{"compound": "wurtzite ZnS", "space_group": "P63mc", "system": "+1.5% uniaxial strain along [1-100]", "method": "HSE06", "calculated E_g^dir [eV]": 3.248, "lab value": "unstrained ZnS (2H, P63mc): band gap = 3.91 eV (2 K, gap at Gamma)"}
{"compound": "Ga5AlN6", "space_group": "P3m1", "method": "PBEsol", "V/N [A^3/atom]": 11.2}
{"compound": "wurtzite boron nitride", "system": "-1% biaxial strain in the (11-20) plane", "method": "HSE06", "calculated E_g^dir [eV]": 9.914, "lab value": "BN (hexagonal (layered), P63/mmc): smallest direct gap = 6.42 eV (film, 300 K, photocurrent excitation spectroscopy)"}
{"compound": "TiFe2Cr", "space_group": "P4/mmm", "method": "r2SCAN", "remark": "doubtful", "magnetic moment [Bohr magnetons per atom]": 0.66}